Simulation summary

formula, symmetry, system, measured, functional, remark, result
CdZn2Te3(100), "I-4m2, no. 119", 8.8 Å thick film, -, HSE06@PBE, -, theoretical Eg^dir 2.421 eV
Zr3HfSe8, -, "Cl substituting for Se (site 2 of 6) in a sheet, 1 in 24", -, r²SCAN, -, unit-cell edge length a 3.795 Å; unit-cell parameter b 10.67 Å; thickness t measured between outermost atomic centres 6.132 Å; average of the 4 shortest interatomic distances from the doping site 2.849 Å; ΔA_atom/A_atom 0.173 %
MoTaS2Se2, "P-6m2, no. 187", "substitutional Cl on the S site, 1 in every 8 substituted", -, PBE+D3(BJ), -, substitution energy E_sub -0.47 eV
B2 CsCl(110), -, 17.3 Å thick film, CsCl (Pm-3m): ionisation energy = 7.71 eV (photoelectric threshold), HSE06@PBE, -, E_vac − E_VBM 6.43 eV
NaCl(110), -, 6.0 Å thick film, NaCl (Fm-3m): ionisation energy = 9 eV, HSE06@PBE, -, E_vac − E_VBM 7.12 eV
In2O3(001), "C2/c, no. 15", 5.3 Å thick film, "bulk In2O3 (cubic bixbyite, Ia-3): band gap = 2.7 eV (single crystal, photoemission)", HSE06@PBE, -, theoretical Eg^dir 3.092 eV
MgZn2Te3(100), "Imm2, no. 44", 10.9 Å thick film, -, r2SCAN+D3(BJ), -, E_surf 0.45 J/m^2
CeCu2Ge2, "I4/mmm, no. 139", "substitutional Ga on the Ge site, 1 in every 10 substituted", -, PBE, -, net spin magnetic moment per cell 2.897 μB; maximum local spin moment 0.576 μB
Sr2TiFeO6, "P4/mmm, no. 123", "substitutional Sn on the Ti site, 1 in every 4 substituted", -, PBEsol, -, DOS near EF (about ±0.4 eV) 0.176 states/eV per atom; spin polarization near EF -49.67 %; net spin magnetic moment per cell 13.44 μB; maximum local spin moment 2.562 μB
CdTe(110), -, 9.3 Å thick film, ionisation energy = 5.8 eV ((110) face), PBE, -, E_vac − E_VBM 5.32 eV
WMoS2Te2, "P3m1, no. 156", "substitutional Sb on the W site, 1 in every 4 substituted", -, rev-vdW-DF2, -, unit-cell edge length a 3.397 Å; lattice parameter c 13.18 Å; average of the 6 shortest interatomic distances from the doping site 2.831 Å; relative variation of the volume per atom 3.548 %
Na3PS4(001), "I-43m, no. 217", 17.3 Å thick film, -, PBE0@PBE, -, E_vac − E_VBM 6.81 eV
TiNbO4, "P-42_1m, no. 113", "neutral Ti on the Nb site, pure-element reservoirs, 24-atom supercell", -, r²SCAN, doubtful, defect formation energy -1.72 eV
Sb2Te3, Pnma, "sheet, 1 layer", -, PBE+D3(BJ), -, avg. NN distance rNN 2.920 Å; thickness t measured between outermost atomic centres 6.589 Å; unit-cell edge length a 4.237 Å; unit-cell parameter b 10.35 Å
YTaBr5Cl3, "P1, no. 1", -, -, LDA, -, electron effective mass m* 1.75 m₀
Zr2TiN3, P2/m, "neutral Ti vacancy, 24-atom cell", -, PBEsol, -, DOS near EF (about ±0.4 eV) 0.308 states/eV per atom
Hf2SiSn(010), "P2_1/m, no. 11", 3.9 Å thick film, -, PBEsol, -, E_surf 1.67 J/m^2
Sc5InN6, "P2/m, no. 10", "neutral In on the Sc site (site 2 of 3), cell size N_atoms = 24", -, r²SCAN, -, mean outward relaxation of the nearest neighbours around the defect 0.051 Å; maximum host-atom displacement Δr_max 0.060 Å
Ge(001), -, "H-passivated thin film, t = 4.3 Å", -, PBE, -, theoretical Eg^dir 2.081 eV
VMnB2, "Amm2, no. 38", -, -, PBEsol, -, cell volume per atom 8.4 A^3/atom
In3AsSb2(11-20), "P-3m1, no. 164", 8.2 Å thick film, -, SevenNet-0 (machine-learned potential), -, E_surf 0.24 J/m^2
CdHgTe2(11-20), "P3m1, no. 156", 9.2 Å thick film, -, PBE, -, EA 3.89 eV
Sc2Se2Te, -, "neutral Se monovacancy (6-fold site) in a sheet, cell size N_atoms = 35", -, PBEsol, doubtful, E_vac − E_VBM 5.30 eV
Mg3Au(0001), "P6_3/mmc, no. 194", 4.3 Å thick film, -, PBE, -, work function Φ 2.96 eV